Calculated properties

rock-salt zirconium nitride (space group Fm-3m, no. 225) by PBE => D(E) averaged from about 0.2 eV below to about 0.2 eV above EF 0.337 states/eV per atom, mean Fermi velocity ⟨vF⟩ 10.10 10⁵ m/s, polycrystalline shear modulus in the Voigt-Reuss-Hill approximation 147.3 GPa, modulus of elasticity (Hill average) 369.4 GPa, elastic tensor component C12 111.1 GPa, elastic tensor component C44 116.2 GPa [experimental value: shear modulus 160 GPa, Young's modulus 495 GPa (fcc), C12 88 GPa (rock salt), C44 138 GPa (295 K, neutron scattering)]
ordered PtSi0.25Ge0.75 (space group Pm, no. 6) by revTPSS => D(E) averaged from about 0.2 eV below to about 0.2 eV above EF 0.240 states/eV per atom
Nb2CrSi6 (space group C222, no. 21) by PBE => D(E) averaged from about 0.2 eV below to about 0.2 eV above EF 0.423 states/eV per atom
ordered W0.5Mo0.5TeS, 2D form, +2.4% in-plane biaxial strain by optB88-vdW => D(E) averaged from about 0.2 eV below to about 0.2 eV above EF 0.356 states/eV per atom, strain-induced change in total energy 15.67 meV atom⁻¹, mean in-plane stress (σxx + σyy)/2 (negative in compression) 2.785 N/m
Fe6CoNi (space group P4/mmm, no. 123), fixed Fe6PtNi cell by LDA => D(E) averaged from about 0.2 eV below to about 0.2 eV above EF 0.885 states/eV per atom, spin polarisation in the vicinity of the Fermi level -51.81 %, maximum site-projected spin moment 2.639 μB
ThMn2Si2 (space group I4/mmm, no. 139) by AM05 (remark: not the ground state) => D(E) averaged from about 0.2 eV below to about 0.2 eV above EF 0.684 states/eV per atom, spin polarisation in the vicinity of the Fermi level -18.31 %, maximum site-projected spin moment 1.757 μB [experimental value: ordered moment 1.75 μB (tetragonal, for Mn)]
CaMgHfGe2 (space group Cmmm, no. 65), under biaxial strain of +2% in the (001) plane, other dimensions fixed by PBEsol => D(E) averaged from about 0.2 eV below to about 0.2 eV above EF 0.313 states/eV per atom, strain-induced change in total energy 8.654 meV atom⁻¹, direction-averaged in-plane stress σip (positive for tension) 3.309 GPa
PbMnAs2 (space group R3m, no. 160), P = 4 GPa by BLYP => D(E) averaged from about 0.2 eV below to about 0.2 eV above EF 0.502 states/eV per atom, mean Fermi velocity ⟨vF⟩ 4.452 10⁵ m/s, spin polarisation in the vicinity of the Fermi level 1.74 %, maximum site-projected spin moment 3.797 μB